With GW (G0W0 from LDA), we obtain for TiSnS4 (P-3m1) a computed smallest direct gap of 1.444 eV.
With DFT-PBEsol, we obtain for BaSrHfPbO6 (F-43m) a mean electron mass of 0.32 m_e.
Experimentally, CuBiSCl2 (Cmcm) has a volume of 21.81 Å³/atom (diffraction). Calculations on CuBiSCl2 (Cmcm) with vdW-DF-cx yield a volume of 21.0 Å³/atom.
With GFN1-xTB (tight binding), we obtain for In5PAs4 (I-4m2) (+3% biaxial strain in the (001) plane) a volume of 28.2 Å³/atom.
Calculations on wurtzite aluminum arsenide (P63mc) with GFN1-xTB (tight binding) yield a lowest optical phonon at the zone centre (negative if imaginary) of 38.22 cm⁻¹.
With PET-MAD-S 1.6 (machine-learned potential), we obtain for Ba2SnTiO6 (Amm2) (-0.5% biaxial strain in the (001) plane) an energy relative to the unstrained cell of 0.708 meV/atom and a mean in-plane stress, positive in tension of -1.667 GPa.
Calculations on B2 NiAl (Pm-3m) (+1.5% shear strain between [110] and [001]) with DFT-PBEsol yield a density of states within about 0.2 eV of the Fermi level of 0.414 states/eV per atom, a mean Fermi velocity of 7.337 10⁵ m/s, an energy relative to the unstrained cell of 1.014 meV/atom and a shear stress of 1.889 GPa.
Calculations on RbCo2As2 (I4/mmm) with DFT-PBEsol yield a density of states within about 0.2 eV of the Fermi level of 0.437 states/eV per atom.
When Cd0.2Zn0.8Se (alloy, zincblende, F-43m) is measured, the band gap is 2.37 eV (film, 300 K, spectroscopic ellipsometry). Calculations on CdZn4Se5 (I-4m2) with PBE+D3 yield a computed band gap of 0.92 eV.
With HSE06@PBE, we obtain for Hf3ZrSe8 (I-42m) a computed band gap of 1.54 eV.
Experimentally, Pd (Fm-3m) has a volume of 14.71 Å³/atom (diffraction). With PET-OMat-S (machine-learned potential), we obtain for dhcp Pd (P63/mmc) a volume of 15.4 Å³/atom.
With DFT (LDA), we obtain for Hf3TiO8 (Amm2) (on the lattice of Hf3ZrO8) (remark: doubtful) a mean electron mass of 2.53 m_e.